PET-OMAD-S (machine-learned potential) run on SnHf2SiO8 (I-4m2, no. 119), -2.4% uniaxial strain parallel to [110] finished: strain energy = 2.605 meV atom⁻¹, stress along the uniaxial loading direction (positive for tension) = -2.874 GPa
DFT-PBE run on rock-salt InAs (Fm-3m, no. 225) finished: lattice constant a = 5.747 Å, crystallographic density D_x = 6.639 g/cm3, nearest-neighbor distance averaged over all atoms = 2.874 Å; vs measured: InAs (F-43m): density 5.66 g/cm³ (300 K)
DFT-PBE run on NbCo2Al intermetallic (P4/mmm, no. 123) finished: magnetic moment per atom = 0.48 μ_B/atom; vs measured: NbCo2Al (Fm-3m): saturation moment per atom 0.338 μB (at 4.2 or 5 K)
DFT-PBEsol run on L12 Fe3Pt (Pm-3m) finished: V/N = 12.5 A^3/atom; vs measured: volume 14.49 Å³/atom (diffraction)
MACE-MPA-0 (machine-learned potential) run on In2BP3 (P3m1) finished: V/N = 21.6 A^3/atom
MACE-MPA-0 (machine-learned potential) run on Co4HfZrSi4 (Cmmm), +3% uniaxial strain along [010] finished: V/N = 13.7 A^3/atom
DFT-PBEsol run on Sc2GaAl3N6 (Cm), +2% uniaxial strain along [001], other dimensions held finished: strain energy = 3.894 meV atom⁻¹, stress along the uniaxial loading direction (positive for tension) = 5.457 GPa
DFT-PBEsol run on ordered Si0.25Ge0.75O2 (Immm, no. 71), +3% equibiaxial strain in (001) (remark: doubtful) finished: theoretical minimum vertical band gap = 1.488 eV